Calculations on TaRu3Al2 (P4/mmm) with r2SCAN+SOC yield a volume of 14.2 Å³/atom.
Calculations on TiZr3Si4O16 (C2) with MACE-MPA-0+D3(BJ) (machine-learned potential) yield a volume of 9.8 Å³/atom.
Calculations on TiHfGe2O8 (Imm2) with SevenNet-0 (machine-learned potential) yield a volume of 10.8 Å³/atom.
With SevenNet-0 (machine-learned potential), we obtain for Ti3HfMg2O10 (Cm) a volume of 12.2 Å³/atom.
With HSE06, we obtain for AgYCd2 (Imm2) a volume of 22.0 Å³/atom.
Calculations on ZnRh2Ba (R-3m) with r²SCAN yield a volume of 23.5 Å³/atom.
With EAM (force field), we obtain for AlAg5 (P-62m) a volume of 17.1 Å³/atom.
Calculations on Mo3Ti (Fm-3m) with r²SCAN yield a volume of 15.6 Å³/atom.
With HSE06, we obtain for ZnPb3STe2Se (Pm) a volume of 31.3 Å³/atom.
Calculations on PtCoFe2La2B4 (C222) with SevenNet-l3i5 (machine-learned potential) yield a volume of 14.6 Å³/atom.
With SevenNet-0 (machine-learned potential), we obtain for CoZrC (P-62m) a volume of 11.6 Å³/atom.
With PET-OMat-S+D3(BJ) (machine-learned potential), we obtain for Cu2ZnBr4 (P-42m) a volume of 24.4 Å³/atom.
Calculations on Mg3NiO4 (Cmmm) with PBEsol+U yield a volume of 9.1 Å³/atom.
With r²SCAN, we obtain for IrScY (Pnma) a volume of 22.0 Å³/atom.
Calculations on AlGa4P4Sb (Cm) with MACE-MPA-0+D3(BJ) (machine-learned potential) yield a volume of 21.6 Å³/atom.
With r²SCAN, we obtain for AlNdGe2 (P-3m1) a volume of 22.2 Å³/atom.
When BaSe (Fm-3m) is measured, the volume is 35.94 Å³/atom (diffraction). Calculations on B2 barium selenide with PBEsol yield a volume of 30.3 Å³/atom.
Calculations on Au3Sn2Sb2 (C2/m) with SevenNet-0 (machine-learned potential) yield a volume of 25.3 Å³/atom.
Calculations on GaAlMgSe2Te2 (C2) with r²SCAN yield a volume of 29.2 Å³/atom.
Calculations on MgHfN2 (P3m1) with SevenNet-l3i5 (machine-learned potential) yield a volume of 12.6 Å³/atom.
With PBEsol, we obtain for Ta2SrBaN2O4 (Cm) a volume of 13.4 Å³/atom.
With PBEsol, we obtain for PdNi3TiSc3 (C2/c) a volume of 15.3 Å³/atom.
Calculations on PbGeTeO6 (P312) with r2SCAN+rVV10 yield a volume of 13.6 Å³/atom.
With PBEsol, we obtain for In2BiAg2Au3 (Fmmm) a volume of 19.8 Å³/atom.
Calculations on PbZn2SiAs4 (Fmm2) with PBEsol yield a volume of 23.7 Å³/atom.
With r²SCAN, we obtain for Cu6ZrHf (R-3) a volume of 14.2 Å³/atom.
Calculations on TiHfSe3Te (Pm) with rVV10 yield a volume of 25.8 Å³/atom.
Calculations on GaSiO3 (P-31m) with SCAN+rVV10 yield a volume of 11.4 Å³/atom.
With PBEsol, we obtain for InGaSbAs (P1) a volume of 28.4 Å³/atom.
Calculations on WTi2Hf3 (Cmmm) with HISS yield a volume of 19.8 Å³/atom.
With optB88-vdW, we obtain for InSb2O4Br (P4/mmm) a volume of 16.6 Å³/atom.
Calculations on BaSb2B2O7 (R32) with PBEsol yield a volume of 13.7 Å³/atom.